Computed values

DFT-HSE06 predicts that BaTcO3 (No. 221) has an average volume per atom of 13.0 Å3/atom. r2SCAN+rVV10 gives ZnCl2 (Ibam) an average volume per atom of 25.2 Å3/atom. In experiments on ZnCl2 (P21/c), the volume is 25.10 Å³/atom (diffraction).